* HfCuSn (F-43m, No. 216): optB88-vdW volume 19.8 Å³/atom
* HfSiGe₂O₈ (Cmmm, No. 65): PET-OMAD-S (machine-learned potential) volume 9.7 Å³/atom
* LaSc₅N₆ (P-3m1, No. 164): r2SCAN+SOC volume 12.4 Å³/atom
* SrHgSi (P63/mmc), +1.6% uniaxial strain along [0001]: PET-MAD-S 1.6 (machine-learned potential) volume 26.3 Å³/atom
* Ti3Sn (Pm-3m), +0.8% biaxial strain in the (001) plane: PET-OMat-S (machine-learned potential) volume 18.0 Å³/atom
* HfPd6Zn (P4/mmm), +1.5% biaxial strain in the (001) plane: HSE06 hybrid DFT volume 15.5 Å³/atom
* Zr₂ZnGa₃ (R-3m, No. 166): DFT (PBEsol) volume 16.5 Å³/atom
* KCoSe₂ (R-3m, No. 166): PET-OMat-S (machine-learned potential) volume 21.8 Å³/atom
* scheelite-type calcium molybdate (I4₁/a, No. 88), uniaxial strain ε = +3% along [110]: PET-OMAD-S (machine-learned potential) volume 12.9 Å³/atom [experimental value: unstrained CaMoO4 (I41/a): volume = 12.98 Å³/atom (diffraction)]
* Pt2Mo-type VNi2 (Immm), +1.6% biaxial strain in the (010) plane: r2SCAN meta-GGA volume 11.2 Å³/atom [experimental value: unstrained VNi2 (Immm): volume = 11.57 Å³/atom (diffraction)]
* Al2NP (P-4m2): r2SCAN meta-GGA volume 14.7 Å³/atom
* Ag₃LiS₂ (R-3m, No. 166): DFT (PBEsol) volume 23.0 Å³/atom
* Cu₆BSn₂ (Fm-3m, No. 225): HSE06 hybrid DFT volume 14.0 Å³/atom
* WRuCoNi (Pmmm, No. 47), +1% isotropic strain within the (001) plane: PET-OMat-S (machine-learned potential) volume 12.8 Å³/atom
* tetragonal double perovskite barium yttrium tantalate: PET-OMAD-S (machine-learned potential) volume 14.9 Å³/atom
* MgZn₂STe₂ (Imm2, No. 44): r2SCAN meta-GGA volume 26.7 Å³/atom
* ordered InGa₀.₅Al₀.₅O₃ (P-6m2, No. 187), +2.4% isotropic strain within the (0001) plane: r2SCAN meta-GGA volume 11.5 Å³/atom
* Ru4AlGe3 (Im-3m): DFT (PBEsol) volume 13.3 Å³/atom
* Ag₂ZnSiS₂Se₂ (Fmm2, No. 42): DFT-LDA volume 21.2 Å³/atom
* ordered Al₀.₅Ga₀.₅Te (P4/mmm, No. 123): PET-MAD-S 1.6 (machine-learned potential) volume 24.8 Å³/atom
* Ca₂HfSe₄ (I4/mmm, No. 139): HSE06 hybrid DFT volume 27.8 Å³/atom
* Al₄AsS₃ (I4/mmm, No. 139): r2SCAN+rVV10 volume 17.2 Å³/atom
* Sr₂CuInO₃S (P4/nmm, No. 129), +0.8% isotropic strain within the (001) plane: r2SCAN+D3(BJ)-ATM volume 16.2 Å³/atom
* rocksalt hafnium mononitride, uniaxial strain ε = +1.6% along [111]: optB88-vdW volume 11.6 Å³/atom [experimental value: unstrained HfN (Fm-3m): volume = 11.53 Å³/atom (diffraction)]
* SrAuZn₂Ga (Imm2, No. 44): HSE12+SOC volume 21.2 Å³/atom
* ScBiS₃ (R3c, No. 161), uniaxial strain ε = -1.6% along [1-100]: r2SCANh volume 23.8 Å³/atom
* ordered Mo₀.₃₇₅W₀.₆₂₅ (Pmm2, No. 25): DFT (PBEsol) volume 15.8 Å³/atom
* RuNiSi₂ (Cm, No. 8): DFT (PBEsol) volume 11.9 Å³/atom
* ordered In₀.₅Al₀.₅P₀.₅Sb₀.₅ (Pmm2, No. 25), at 1.5 GPa: DFT (PBEsol) volume 26.2 Å³/atom
* chalcopyrite copper indium sulfide: DFT-LDA volume 20.1 Å³/atom [experimental value: volume = 21.20 Å³/atom (diffraction)]
* PtSnS₂Te₂ (P3m1, No. 156): r2SCAN+D3(BJ) volume 25.3 Å³/atom
* Sr₃Hg₂Mg₂P₄ (P-3m1, No. 164): r2SCAN meta-GGA volume 24.7 Å³/atom